Computed values

| compound | symmetry | system | functional | volume [Å^3/atom] | observed |
|---|---|---|---|---|---|
| SrP | P63/mmc | started as NiAs type | PBEsol | 28.5 | SrP (P-62m): volume = 28.14 Å³/atom (diffraction) |
| Sr4Hf3O10 | I4/mmm | - | PET-OMat-S+D3(BJ) (machine-learned potential) | 14.5 | - |